Computed values

Pt2ZrO6 [P4_2/mnm]; hybrid DFT (HSE06); computed band gap: 2.08 eV
Sc2Ti3O9 [Cc]; hybrid DFT (HSE06); computed band gap: 4.52 eV
BeAl4S7 [C2/m]; DD-RSH-CAM; computed band gap: 1.89 eV
RbTeO3 [I4mm]; hybrid DFT (HSE06); computed band gap: 1.15 eV
KUS3 [P63/mmc]; DFT (r2SCAN); computed band gap: 1.00 eV
monoclinic cupric oxide; hybrid DFT (HSE06); computed band gap: 2.61 eV
GaSiAsSe [R3m]; DD-r2SCANH with spin-orbit coupling; computed band gap: 1.56 eV
Sn7GeO16 [Immm]; hybrid DFT (HSE06); computed band gap: 2.93 eV
HgNbHS2 [P-6m2]; hybrid DFT (HSE06); computed band gap: 0.36 eV
Sc4Ga4Ti7GeNb4Sb4O48 [Cm]; hybrid DFT (HSE06); computed band gap: 3.47 eV
CsSbO(OH)4 [P-1]; DFT (r2SCAN); computed band gap: 4.22 eV
Sr3Ca2YAlSn5O18 [P2_1/m]; hybrid DFT (HSE06); computed band gap: 4.23 eV
InRhTeO6 [P4_2nm]; hybrid DFT (HSE06); computed band gap: 2.25 eV
YBiO4 [P2/c]; hybrid DFT (HSE06); computed band gap: 2.15 eV
MgZnSi2P4 [P222_1]; an optimally tuned hybrid with spin-orbit coupling; computed band gap: 2.17 eV
AlSi2ON3 [P6_3/m]; DD-r2SCANH; computed band gap: 5.98 eV; vs lab value: band gap 6.2 eV (beta-sialon, ceramic)
barium hexafluoronickelate(IV) (BaNiF6) [R-3m]; hybrid DFT (HSE06); computed band gap: 4.02 eV
In3O3(BO3) [P6_3/m]; hybrid DFT (HSE06); computed band gap: 3.49 eV
LiAl2AsSe2 [I-4m2]; r2SCAN+rVV10; computed band gap: 2.35 eV
VTcN4H4 [Pm]; r2SCAN+rVV10; computed band gap: 0.00 eV
Cs2K4Pd3C6 [C2/m]; DFT (r2SCAN); computed band gap: 1.67 eV
RuRh2Si4 [I41/a]; hybrid DFT (HSE06); computed band gap: 0.36 eV
SiAsTe3 [R-3]; hybrid DFT (HSE06); computed band gap: 1.73 eV
MnGeO4 [Pmn2_1]; hybrid DFT (HSE06); computed band gap: 2.71 eV
VWO4 [P2/c]; r2SCANh; computed band gap: 1.19 eV
TlTmS2 [R-3m]; hybrid DFT (HSE06) (remark: 4f levels left out); computed band gap: 1.86 eV
Lu2CN [P4/mmm]; DFT (r2SCAN); computed band gap: 0.00 eV
Cs2PbSi [I4_1/a]; DD-r2SCANH with spin-orbit coupling; computed band gap: 1.37 eV
KAlTi7O16 [Pm]; B3LYP; computed band gap: 4.90 eV
CaHfNi2Sb2 [I-42d]; DFT (r2SCAN); computed band gap: 0.45 eV
Cd2AsI [Pmc21]; HSE06+D3; computed band gap: 1.76 eV
MgNb2Ru4Sn [R-3m]; hybrid DFT (HSE06); computed band gap: 0.22 eV